Crystal & Space group & System & Method & Remark & Average volume per atom [Å³/atom] & expt. \\
\hline
Cd2SSe & R3m & +1% biaxial strain in the (0001) plane & Stillinger-Weber (force field) & - & 27 & - \\
Ge4Si & Imma & -3% biaxial strain in the (010) plane & SevenNet-l3i5 (machine-learned potential) & - & 22 & - \\
tetragonal Ni9Al3C & P4/mmm, #123 & pressure: 9 GPa & GGA-PBE & - & 11 & - \\
rhombohedral Cd4SeTe3 & R-3m, #166 & - & DFT-LDA & - & 25 & - \\
rhombohedral NaLiNb2O6 & R3, #146 & under biaxial strain of +1.6% in the (0001) plane & PET-OMAD-S+D3(BJ) (machine-learned potential) & - & 12 & - \\
trigonal Cd5HgZn2Se8 & P3m1, #156 & - & Stillinger-Weber (force field) & - & 26 & - \\
monoclinic MnCrB7C & Pm, #6 & - & GGA-PBEsol & - & 7 & - \\
fluorite CdF2 & - & - & GGA-PBE & - & 14 & volume = 13.03 Å³/atom (diffraction) \\
orthorhombic K4ZnP2 & C2221, #20 & under biaxial strain of +3% in the (001) plane & r²SCAN & - & 33 & unstrained K4ZnP2 (R-3m): volume = 34.53 Å³/atom (diffraction) \\
Zn4CdSeTe4 & P4mm & - & GGA-PBE & - & 31 & - \\
CdSb2 & P21/m & - & GGA-PBEsol & - & 27 & - \\
rhombohedral LiFePO4 & R-3, #148 & - & PET-OMat-S (machine-learned potential) & not the ground state & 12 & LiFePO4 (Pnma): volume = 10.41 Å³/atom (293 K, diffraction) \\